Computed values

- monoclinic GeCl$_4$ (P2$_1$/c): r2SCAN+rVV10 K$_0$ 8 GPa
- orthorhombic CsLuCdTe$_3$ (Cmcm): HSE06 total (electronic + ionic) dielectric constant 12.4
- Ce2Tc (Pnma): r2SCAN (remark: the magnetic order is undecided) maximum atomic magnetic moment μ$_{max}$ 0.63 μB, volume magnetization μ$_{0M}$ 0.16 T, magnitude of the spin polarization at the Fermi level 76 %, energy by which FM order is favored over the best competing order 3 meV per magnetic atom
- MAX-phase Ti$_2$GaN: PBEsol density ρ 5.88 g/cm3, signed distance to the hull of all other phases (positive above) -55 meV/atom, DOS(E$_F$) 0.41 per eV per atom [experiment: density 5.75 g/cm³ (theoretical density from lattice parameters)]
- orthorhombic ordered HgSe$_{0.25}$S$_{0.75}$ (Pmn2$_1$): HSEsol net magnetic moment μ 0.00 μ_B/atom
- hexagonal Sr$_2$Rh$_{12}$Bi$_7$ (P$\bar{6}$): r2SCAN, for the best-conducting or the mean polarisation (remark: above a zero of ε1 at 0.74 eV that is too damped to count) lowest plasmon energy for the most conductive or the average polarisation 13.99 eV
- orthorhombic DyGa (Cmcm): r2SCAN (remark: 4f moments left out) net magnetic moment μ 0.12 μ_B/atom
- tetragonal Fe$_8$Si(1 0 1) surface (I4/mmm): r2SCAN E$_{surf}$ 2.35 J/m^2
- orthorhombic Nb$_4$Cr$_2$Si$_5$ (Ibam): r2SCAN net magnetic moment μ 0.00 μ_B/atom
- triclinic Gd$_2$AsO$_5$ (P$\bar{1}$): HSE06 theoretical band gap 4.18 eV
- monoclinic Ag$_2$MgGeS$_4$ (Pc): r2SCAN density ρ 4.09 g/cm3, signed distance to the hull of all other phases (positive above) 0 meV/atom, cohesive energy of the solid 3.54 eV atom⁻¹
- tetragonal CuIn$_3$As$_2$Se$_2$ (P$\bar{4}$m2): r2SCAN+rVV10 K$_0$ 62 GPa
- tetragonal Ca$_3$SnTe$_4$ (P4/mmm), temperature: 300: Boltzmann equation in the hybrid HSE06 orientationally averaged κ$_{ph}$ at T = 300 K from the BTE with HSE06 force constants 2.14 W m-1 K-1, phonon thermal conductivity κ$_{ph}$ in the direction where it is lowest, from the Boltzmann equation with HSE06 at 300 K 1.24 W m-1 K-1, ratio of κ$_L$ along the most conductive direction to that along the least conductive at 300 K (Boltzmann transport, HSE06) 2.09, HSE06-BTE average phonon linewidth normalized by frequency at 300 K 4.03 %, coherence fraction κ$_C$/κ$_L$ at 300 K (HSE06, BTE) 8.64 %
- cubic ScZrOs$_2$ (Fm$\bar{3}$m): PBEsol square-wire resistivity ρ (w = 8 nm, T = 300 K, SOC included) 20.6 uOhm cm
- orthorhombic La$_3$Sb$_2$S (Fddd): r2SCAN+rVV10 heat of formation -1.80 eV atom⁻¹
- orthorhombic K$_2$PtS$_2$ (Immm): r2SCAN+rVV10 volume 23.6 Å³ per atom [experiment: volume 23.82 Å³/atom (diffraction)]
- MgSnP2 (I-42d): AMSET without the carriers' screening of phonons (r2SCAN's bands fitted to HSE06's, with spin-orbit coupling) μ$_n$ at 900 K from AMSET 40 cm²/Vs, maximum n-type power factor at 900 K (AMSET) 41.9 μW/(cm K²), AMSET-predicted Seebeck coefficient α at 900 K for 10¹⁹ cm⁻³ electron doping -452 uV/K, peak n-type ZT at 900 K with an assumed lattice thermal conductivity 1.56, AMSET electron mobility along the second-best axis at 900 K 40 cm²/Vs, intrinsic electron–polar-phonon scattering rate at 900 K 86.9 per ps
- monoclinic Sc$_4$GaS$_3$ (C2/m): r2SCAN net magnetic moment μ 0.00 μ_B/atom
- Li2MgGeTe4 (I-4): r2SCAN+rVV10 modulus of rigidity (G) 11 GPa, modulus of elasticity 28 GPa
- Sr10MnRu4O20 (I4/mmm): r2SCAN, with independent particles k (film, λ = 365 nm) 0.54, film refractive index at 365 nm 2.37
- tetragonal ZnGa$_2$S$_4$ (P$\bar{4}$2m): r2SCAN phonon thermal conductivity κ$_{ph}$ in the direction where it is highest, from the Boltzmann equation with r2SCAN at 300 K 16.68 W m-1 K-1
- orthorhombic BaAu$_2$SiSe$_4$(0 1 1) surface (C222$_1$): r2SCAN+rVV10 ionisation energy 5.50 eV
- scheelite-type BaWO4 (I41/a), element: O, hole: whole: r2SCAN, with a whole hole energy of the first inflection in the oxygen K-edge XANES in the full core-hole (FCH) approximation 531.8 eV, photon energy of the first O K-edge NEXAFS peak (FCH) 532.2 eV, X-ray absorption cross section at the first maximum of the oxygen K edge in the full-core-hole approximation 1.495 Mb, position of the oxygen K-edge absorption maximum in the full core-hole (FCH) approximation 532.2 eV
- orthorhombic Mg$_2$VN$_3$ (Cmc2$_1$), temperature: 300: HSE06 largest principal value of the lattice thermal conductivity tensor at 300 K (HSE06, phonon BTE) 36.60 W m-1 K-1, orientation-averaged phonon thermal conductivity at 300 K excluding phonon-isotope scattering (BTE with the HSE06 hybrid functional) 34.85 W m-1 K-1, fractional four-phonon scattering rate Γ$_4$/Γ$_{tot}$ of heat-carrying phonons at 300 K from the HSE06 Boltzmann transport equation (BTE) 3.1 %, mean free path above which phonons carry half of the heat at 300 K (Boltzmann transport, HSE06) 86.5 nm, κ$_{lat}$ (a axis, 300 K, HSE06 BTE) 29.67 W m-1 K-1, BTE-calculated LTC along the b axis at 300 K using HSE06 35.36 W m-1 K-1
- orthorhombic MgCd$_2$S$_3$ (Cmc2$_1$), temperature: 300, mass of: Cd, mass: 65.4: Boltzmann equation in r2SCAN, with Cd's mass set to 65.4 κ$_l$,avg (300 K, BTE, r2SCAN, mass of one element modified) 8.32 W m-1 K-1, maximum directional κ$_L$ at 300 K from the r2SCAN phonon Boltzmann transport equation with one element's mass modified 8.99 W m-1 K-1, κ$_{lat}$ along the lowest-conductivity axis (T = 300 K, BTE, r²SCAN, mass of one atomic species changed) 7.67 W m-1 K-1, ratio of maximum to minimum directional lattice thermal conductivity at 300 K from the Boltzmann transport equation with r2SCAN and an altered atomic mass for one element 1.17, mean phonon thermal conductivity of the isotopically pure crystal at 300 K from the Boltzmann transport equation in r2SCAN, with the mass of one element altered 8.43 W m-1 K-1, mean relative phonon linewidth at 300 K (BTE, r2SCAN, one element's mass changed) 1.59 %
- orthorhombic ordered Ba$_{0.5}$Sr$_{0.5}$ (Cmmm): r2SCAN volume 61.7 Å³ per atom
- KC3O5N4H (P-1): the Bethe-Salpeter equation for an X-ray absorption spectrum (on r2SCAN's bands) X-ray absorption cross section at the first maximum of the nitrogen K edge from the Bethe–Salpeter equation 3.22 Mb
- monoclinic Ta$_2$Te$_2$S (P2$_1$/m): PBEsol with the coupling to phonons, with spin-orbit coupling electronic specific heat coefficient γ including spin-orbit coupling 8.18 mJ/(mol K²)
- ZrSnTe4 (Cmc21): a photodiode's simulation (drift-diffusion, with HSE06's gap and carriers and r2SCAN+rVV10's spectrum) bandwidth (BW) as a photodiode 21.22 GHz, product of 3 dB bandwidth and QE 20.7492 GHz, saturation current density J$_{sat}$ 4059.9 A/cm², QE at 940 nm 98 %
- orthorhombic HfRhGe (Pnma): r2SCAN net magnetic moment μ 0.00 μ_B/atom
- tetragonal Ni$_5$Zn$_2$Si (I4/mmm): r2SCAN heat of formation -0.31 eV atom⁻¹
- monoclinic Cu$_3$AsSe$_2$S$_2$(1 1 $\bar{1}$) surface (C2): r2SCAN E$_{surf}$ 0.33 J/m^2